DFT results

crystal, space group, case, expt., theory, remark, result
HP2-SiS2, P21/c, "Ru substituting for Si (site 1 of 3), 1 in 12", -, r2SCAN meta-GGA, -, substitution energy 2.46 eV
tetragonal Zr2TiPd4Sb4, "I-42m, no. 121", -, -, PET-MAD-S 1.6 (machine-learned potential), -, shear modulus (Hill average) 36.90 GPa; Young's modulus (Hill average) 98.89 GPa; elastic constant C11 139.7 GPa; elastic constant C12 88.97 GPa; elastic constant C13 82.78 GPa; elastic constant C33 138.8 GPa
monoclinic Pb4SnSe4Te, "Cm, no. 8", "(010) slab, 4.3 Å thin film", "bulk Pb4SnSe4Te (alloy, Fm-3m): band gap = 0.14 eV (300 K, handbook value)", r2SCAN meta-GGA, -, calculated smallest direct gap 1.548 eV
orthorhombic TaW2Mo, "Imm2, no. 44", "(010) slab, 6.7 Å thin film", -, r2SCAN meta-GGA, doubtful, density of states within about 0.2 eV of the Fermi level 0.881 states/eV per atom
monoclinic RbAgAu2Se2, "C2/m, no. 12", -, -, HSE06 hybrid DFT, -, shear modulus (Hill average) 4.69 GPa; Young's modulus (Hill average) 12.12 GPa; energy of mixing from RbAg3Se2 and RbAu3Se2 in the P-3m1 structure -16.46 meV/atom; Poisson's ratio (Hill average) 0.292; longitudinal speed of sound in a polycrystal 1.588 km/s; transverse speed of sound in a polycrystal 0.860 km/s
tetragonal Nb2Cu, "I4/mcm, no. 140", "(100) slab, 12.5 Å thin film", -, r2SCAN meta-GGA, -, density of states within about 0.2 eV of the Fermi level 1.000 states/eV per atom
Rh8Pt3, C2/m, "Au substituting for Rh (site 1 of 4), 1 in 24", -, HSE06 hybrid DFT, doubtful: it includes the strain energy of another functional's geometry, substitution energy 0.72 eV
Mg3V2O8, Cmce, "Cr substituting for Mg (site 1 of 2), 1 in 6", -, r²SCAN+rVV10, "doubtful: differences from other cells or methods may come from unequal k-meshes, smearings or other settings", largest spin moment on one atom 2.761 μB
monoclinic InGa2Al3P6, "C2, no. 5", "(100) slab, 11.7 Å thin film", -, HSE06 hybrid DFT, -, mean distance to the nearest neighbour 2.360 Å; distance between the film's outermost nuclei 10.45 Å; shortest distance between two atoms 2.328 Å
monoclinic Ca2RuSi2, "C2/m, no. 12", "(010) slab, 6.4 Å thin film", -, r2SCAN meta-GGA, -, mean distance to the nearest neighbour 2.581 Å; distance between the film's outermost nuclei 4.974 Å; shortest distance between two atoms 2.263 Å
Pt7Ag5, P2/m, "neutral Pt-on-Ag antisite (next to 8 Ag and 4 Pt), 24-atom cell", -, r2SCAN meta-GGA, -, density of states within about 0.4 eV of the Fermi level 0.854 states/eV per atom
MgPbSnS3, P3m1, "(11-20) surface, 9.9 Å film", -, GGA-PBEsol, -, ionization energy 4.35 eV